crystal & space group & experimental value & method & elastic stiffness c33 [GPa] & elastic stiffness c44 [GPa] & elastic stiffness c66 [GPa] \\
\hline
Gd$_{3}$Ga$_{5}$O$_{12}$ garnet & - & C44 = 90.3 GPa (garnet, single crystal, 293 K, sample labelled [110]) & r²SCAN+rVV10 & 291 & 89.1 & 89.1 \\
hydroxyl topaz (Al$_{2}$SiO$_{4}$(OH)$_{2}$) & Pnma, #62 & - & optB86b-vdW & 264 & 107 & 94.9 \\
chalcopyrite AgGaS2 & I-42d & C33 = 75.8 GPa (chalcopyrite, Brillouin scattering), C44 = 24.9 GPa (average of published measurements), C66 = 30.8 GPa (chalcopyrite, Brillouin scattering) & HSE06 hybrid DFT & 78.3 & 28.9 & 33.8 \\
half-Heusler ZrNiSn & F-43m & - & r²SCANh & 265 & 76.7 & 76.7 \\
rock-salt zirconium carbide & - & C44 = 159.3 GPa (single crystal, 298 K, carbon-deficient, ZrC0.89 to ZrC0.94) & vdW-DF-cx & 498 & 153 & 153 \\
YCu$_{2}$ & Imma, #74 & - & PBE+D3 & 135 & 18.2 & 17.7 \\
szomolnokite (FeSO$_{4}$·H$_{2}$O) & - & - & PBE+U & 62.7 & 23.2 & 27.8 \\
gamma-germanium nitride & Fd-3m, #227 & - & rev-vdW-DF2 & 358 & 218 & 218 \\
ceria (CeO$_{2}$) & - & C44 = 60 GPa (Brillouin scattering) & HSEsol & 419 & 64.0 & 64.0 \\
Ta$_{4}$AlC$_{3}$ MAX phase & - & - & AM05 & 392 & 186 & 155 \\
zircon-type holmium orthovanadate & - & C33 = 310.5 GPa, C44 = 48.5 GPa, C66 = 16.07 GPa & PBE+U & 300 & 45.7 & 19.8 \\
cubic cesium lead chloride & Pm-3m, #221 & C44 = 5.04 GPa (by ultrasound) & DFT-LDA & 70.8 & 4.2 & 4.2 \\
alpha-quartz-type gallium arsenate & P3$_{1}$21, #152 & C33 = 103.5 GPa (single crystal, Brillouin spectroscopy), C44 = 30.7 GPa (single crystal, Brillouin spectroscopy), C66 = 19.1 GPa (by Brillouin spectroscopy, on a single crystal) & rVV10 & 96.5 & 23.4 & 14.8 \\
half-Heusler TiCoSb & F-43m & - & PBE+U & 260 & 70.1 & 70.1 \\
xenotime thulium phosphate & - & C44 = 67 GPa (zircon, earlier measurement), C66 = 16 GPa (zircon, earlier measurement) & vdW-DF3-opt2 & 384 & 83.2 & 21.2 \\
BGO (bismuth germanate) & - & C44 = 43.6 GPa (single crystal, 298 K) & rVV10 & 118 & 38.6 & 38.6 \\